Computed values

Compound  Symmetry  System  Functional  Remark  Result  expt.
AsTeSe3  P21/m  -  r²SCAN + SOC  The undoped crystal's own electrons and holes change the coefficient by 10 μV/K or more up to 10²¹ per cm³ at 300 K, up to 10²¹ at 600 K and up to 10²¹ at 900 K, and the second set's often at heavier doping and lower temperature too. Those values hang on the overlap, and on giving electrons and holes the same relaxation time. r2SCAN can close a real gap. HSE06 gives these bands no gap  intrinsic thermopower at 300 K 2 μV/K; intrinsic thermopower at 600 K 2 μV/K  -
ZrCl3  P63/mcm  -  r²SCAN+D3  -  lattice parameter a 6.372 Å; c lattice constant 6.019 Å  a = 6.383, c = 6.139 Å
CeCoF6  R-3m  -  r²SCAN+U shifted to the HSE06 gap  -  optical absorption coefficient for vertical transitions at a wavelength of 589 nm 0.015 per μm; maximum theoretical PV efficiency for a 0.5-micrometer-thick absorber (direct absorption only) 11.9 %  -
AuIn4RhY2  Amm2  197Au Mössbauer parameters  DFT-r2SCAN  -  Au Mössbauer ΔE_Q 1.48 mm/s; electric field gradient (EFG) V_zz at gold nuclei 13.6 ×10²¹ V/m²; electric field gradient asymmetry η at the gold nucleus 0.41  -
CoS8Ti4  C2/m  neutral Ti vacancy, site 4h at 0 0.26 0.5, Ti-rich  DFT-r2SCAN  ends as Co on Ti's site, 4.5 Å from a vacancy of Co  variation of the total magnetic moment -0.9 Bohr magnetons  -
CaAs  P63/mmc  -  r²SCAN+rVV10  -  electric field gradient (EFG) V_zz at arsenic nuclei 33.3 ×10²¹ V/m²; electric field gradient asymmetry η at the arsenic nucleus 0.00  -
AgAu2In2Mg5  P4/mbm  197Au Mössbauer parameters  DFT-r2SCAN  -  Au Mössbauer ΔE_Q 0.55 mm/s; electric field gradient (EFG) V_zz at gold nuclei 4.70 ×10²¹ V/m²; electric field gradient asymmetry η at the gold nucleus 0.85  -
P4/nmm ZrSiSe(001) on Pnma Bi2S3(100)  -  -  r²SCAN+rVV10 with HSE06 band edges  this method failed a lab check: a barrier's change between two metals on one substrate  barrier height Φ_Bn 0.08 eV  -
tellurantimony (antimony telluride)  -  free carriers (electrons)  r²SCAN + SOC  The undoped crystal's own electrons and holes change the coefficient by 10 μV/K or more up to 10¹⁸ per cm³ at 300 K, up to 10¹⁹ at 600 K and up to 10²⁰ at 900 K, and the second set's often at heavier doping and lower temperature too. Those values, of which some even have their sign reversed, hang on the gap, and on giving electrons and holes the same relaxation time. r2SCAN usually makes a gap too narrow. HSE06 gives these bands a gap of 0.04 eV  S at carrier concentration 1e+19 cm⁻³ and T = 900 K -8 μV/K  -
indium monofluoride  P6_3/m  -  r²SCAN+rVV10 shifted to the HSE06 gap  -  optical absorption coefficient for vertical transitions at a wavelength of 589 nm 32 per μm  -
amorphous Zr53N32P15  -  -  DFT-r2SCAN  a learned potential made the glass  tensile modulus 150.307 GPa  -
ullmannite-type IrSbSe  P213  Se vacancy  DD-RSH-CAM  -  charge-state transition level (2+/+) referenced to the VBM 0.32 eV; charge-state transition level (2+/+) under the CBM 1.39 eV; charge-state transition level (+/0) referenced to the VBM 0.41 eV; charge-state transition level (+/0) under the CBM 1.30 eV  -